Simulation summary

compound; symmetry; system; functional; remark; result; experiment
In2Al2NAs3; Pmm2; under uniaxial strain of -1% in the [001] direction; r²SCAN; -; "lattice parameter a 4.018 angstrom; lattice constant b 7.934 angstrom; c-axis lattice parameter 5.417 angstrom; volumetric mass density 5.023 g/cm3; average nearest-neighbour interatomic distance 2.254 angstrom; min. Al–1NN distance 1.901 angstrom"; -
ordered Zr0.75Ti0.25Sb; P3m1; -; r2SCAN+SOC; -; theoretical E_gap 0.00 eV; -
Mg3IrO6; R-3; +2% biaxial strain in the (0001) plane, other dimensions held; DFT-LDA; -; density of states within about 0.4 eV of the Fermi energy 0.625 states/eV per atom; -
Nb2NiAl3; R-3m; -; PBEsol+DMFT; -; theoretical E_gap 0.00 eV; -
MgAuZn2Ge; I4mm; -; GGA-PBEsol; -; density of states within about 0.2 eV of the Fermi energy 0.306 states/eV per atom; -
Pb2HgSnS4; R-3m; -; DFT-LDA; -; formation energy per atom -0.46 eV per atom; -
Mg2AlNbO6; Fm-3m; -; r²SCAN; doubtful; hole effective mass mh* harmonically averaged over directions 1.380 mₑ; -
C12H10Cl2HgN2O4; P-1; -; SevenNet-l3i5+D3(BJ) (machine-learned potential); -; mean atomic volume 10.4 Å³ per atom; volume 11.63 Å³/atom (298 K, diffraction)